DFT results

crystal & space group & system & theory & remark & result & expt. \\
\hline
CsCl-type MoTa & - & - & optB86b-vdW & - & DOS near EF (about ±0.4 eV) 0.691 states/eV per atom; direction-averaged Drude plasma frequency 8.066 eV; bulk resistivity × MFP, directional mean 6.732 10⁻¹⁶ Ω m² & - \\
CO2 & P3121 & Ge substituting for C, 1 in 9 & RPBE+D3 & doubtful: it includes the strain energy of another functional's geometry & substitution energy E_sub -2.05 eV & - \\
In3Sc4N7 & P-1 & Se_N defect (next to 3 In and 3 Sc), substitution level 1/14 & PBEsol & - & a-axis length 3.284 Å; lattice parameter b 7.311 Å; unit-cell edge length c 8.026 Å; average distance from the dopant site to its 6 nearest neighbors 2.540 Å; relative change in volume per atom 5.338 % & - \\
(100)-oriented AlIn2Cu3O6 surface & C2/m & 21.4 Å thick film & LDA & - & ionisation energy 5.94 eV & - \\
(110)-oriented Co2Rh2Ru surface & I4/mmm & 7.5 Å thick film & PBEsol & - & calculated band gap Eg 0.00 eV & - \\
Sc4InN5 & I4/mmm & (110) surface, 4.5 Å film & r²SCAN & - & avg. NN distance rNN 2.155 Å; distance between the top and bottom atomic planes of the slab 2.397 Å; shortest interatomic distance d_min 2.125 Å & - \\
InAl3P4 & P-43m & neutral Li_i defect, 32-atom supercell, referenced to the pure elements & PBEsol & - & formation energy E_f 0.29 eV & - \\
Al3Ga2Sb5 & Cm & - & LDA & - & calculated largest spacing between adjacent energy levels near the Fermi level 0.410 eV; calculated E_gap (HOMO-LUMO) 0.410 eV & - \\
VNb3Se4Te4 & P3m1 & I_Te defect (site 3 of 4), doped with 25% iodine & LDA & - & DOS near EF (about ±0.4 eV) 0.595 states/eV per atom; DOS spin polarization near EF -5.02 %; total magnetization of the cell 0.747 Bohr magnetons; highest spin moment of any atom 0.633 Bohr magnetons & - \\
rock-salt zirconium(IV) carbide & - & - & PBEsol & - & V/N 12.7 Å3/atom & volume = 12.98 Å³/atom (298 K, diffraction) \\
NbCuCs2Se4 & Fddd & - & SevenNet-l3i5+D3(BJ) (machine-learned potential) & - & enthalpy of formation -0.93 eV/atom & - \\
(010)-oriented MoW surface & Cmmm & 4.4 Å thick film & PBEsol & - & specific surface energy 3.22 J/m² & - \\
(111)-oriented elemental silicon surface & - & film thickness: 12.6 Å, termination: H & HSE06 & - & calculated Eg^dir 2.442 eV & bulk Si (diamond, Fd-3m): smallest direct gap = 3.4 eV (approximate) \\
rhombohedral Sb & R-3m & Ge substituting for Sb, 3.12% Ge & PBE & doubtful & DOS near EF (about ±0.4 eV) 0.194 states/eV per atom & - \\
zirconium(IV) telluride & P-3m1 & two-dimensional (2D) nanosheet, 1L nanosheet & LDA (VWN) & - & DOS near EF (about ±0.2 eV) 0.352 states/eV per atom & - \\
Al & Fm-3m & (110) surface, 7.1 Å film & r²SCAN & - & work function Φ 4.01 eV & work function = 4.3 eV (fcc, (110) face, ultraviolet photoemission) \\